Simulation summary

crystal  space group  system  method  remark  result  experiment
ferroelectric LiNbO3  R3c  -2% uniaxial strain along [11-20]  HSE06@PBE  -  calculated band gap 5.40 eV  unstrained LiNbO3 (R3c): band gap = 4.0 eV (approximate value)
WAu4O4  I4/mmm  -  LDA  -  volume 14.9 Å³/atom  -
bixbyite V2O3  -  -  SevenNet-l3i5 (machine-learned potential)  -  volume 11.0 Å³/atom  V2O3 (R-3c): volume = 9.88 Å³/atom (diffraction)
In3P2As  Imm2  -  r2SCAN+D3(BJ)-ATM  doubtful  static dielectric constant 13.4  -
Hf2Ca2SiCl5  Immm  -  vdW-DF2  doubtful  density of states within about 0.2 eV of the Fermi level 0.375 states/eV per atom  -
monoclinic Na2CO3  -  +1.5% biaxial strain in the (001) plane  mBJ  doubtful  mean electron effective mass 3.71 m_e  -
Ga3InO6  R3  -  LDA  -  mean electron effective mass 0.22 m_e  -
In4PAs2Sb  Amm2  -  r²SCAN  -  volume 29.5 Å³/atom  -
GaInSb2  P3m1  -  PBE  -  volume 33.3 Å³/atom  -
rocksalt SrTe  Fm-3m  -  r2SCAN+D3(BJ)  -  bulk modulus 37 GPa  bulk modulus = 40 GPa
hexagonal diamond Si  -  +1.2% biaxial strain in the (0001) plane  LDA  -  lowest optical phonon at the zone centre (negative if imaginary) 95.23 cm⁻¹  -
Mn3CdTe4  P-3m1  at 1.5 GPa  PBEsol  doubtful  density of states within about 0.2 eV of the Fermi level 0.182 states/eV per atom; spin polarisation near the Fermi level 7.29 %  -
LaGdLi2Si3  Cmcm  -  PBE+U  -  calculated gap between filled and empty bands at the mesh's k-points, which can be wider than the band gap (0 if under 0.1 eV) 0.00 eV  -
GaIn3P3As  Pmm2  +2.4% biaxial strain in the (001) plane  PW91  -  volume 26.2 Å³/atom  -
La2RuAlO6  I4/m  +1.5% biaxial strain in the (001) plane  PBE  -  net magnetic moment 0.10 μB/atom  -
HfO2  -  atomically thin sheet, +2.4% biaxial strain in its plane  WC  -  ionization energy 7.88 eV  -
GaAs  -  +2% biaxial strain in the (110) plane, other dimensions held  MACE-MPA-0 (machine-learned potential)  without LO-TO splitting  highest zone-center phonon frequency 236 cm-1  unstrained GaAs (F-43m): highest zone-centre phonon = 267.5 cm⁻¹ (zone-centre TO phonon)
BiNb2Ge2Sb  P4mm  -0.8% biaxial strain in the (100) plane  PET-MAD-S 1.6 (machine-learned potential)  -  volume 19.6 Å³/atom  -
MnSrCO2  Pmmm  +2% uniaxial strain along [100]  PBE  -  net magnetic moment 0.00 μB/atom  -
HfTiVN3  P3m1  -  WC  -  density of states within about 0.2 eV of the Fermi level 0.495 states/eV per atom  -
Cu2Co3  C2/m  +1.6% biaxial strain in the (100) plane  MEAM (force field)  -  energy relative to the unstrained cell 3.204 meV/atom; mean in-plane stress, positive in tension 2.695 GPa  -
FeSe  P4/nmm  -  rev-vdW-DF2  not the ground state; doubtful  formation energy -0.28 eV/atom  formation enthalpy = -75.3 kJ/mol, or -0.39 eV/atom (298 K)
AlSc2GaN4  I4/mmm  at 6 GPa  PBE  -  volume 10.2 Å³/atom  -
PbHgAuP2  Cm  -  PET-MAD-S 1.6 (machine-learned potential)  -  formation energy -0.03 eV/atom  -
MoAl2  Fm-3m  -  PBEsol  -  lowest optical phonon at the zone centre (negative if imaginary) 266.6 cm⁻¹  -
ZrHfPb2O6  R3m  +1% uniaxial strain along [11-20]  HSE06@PBE  -  calculated smallest direct gap 4.025 eV  -
TiGeSi  Fdd2  +1.6% biaxial strain in the (001) plane, other dimensions held  r²SCAN  -  density of states within about 0.2 eV of the Fermi level 0.349 states/eV per atom  -
In2AlPSb2  Cm  +0.8% biaxial strain in the (001) plane  PET-OMAD-S (machine-learned potential)  -  energy relative to the unstrained cell 0.876 meV/atom; mean in-plane stress, positive in tension 0.597 GPa  -
wurtzite AlN  P63mc  -  WC  -  calculated smallest direct gap 4.211 eV  band gap = 6.2 eV (wurtzite, 300 K, direct)
Sc2O3  R-3c  at 4 GPa  PBE  -  volume 11.6 Å³/atom  Sc2O3 (Ia-3) at ambient pressure: volume = 11.92 Å³/atom (diffraction)
rocksalt SrO  -  -  r²SCAN  -  mean electron effective mass 0.51 m_e  electron mass = 0.77 m_e (polaron, Hall mobility)
AgInAsCl  I212121  -1.5% biaxial strain in the (001) plane  PBEsol  -  lattice constant a 6.036 Å; lattice constant b 6.455 Å; lattice constant c 11.07 Å; density 5.131 g/cm³; mean distance to the nearest neighbour 2.562 Å; shortest distance from Cl to its first shell of neighbours 2.691 Å  -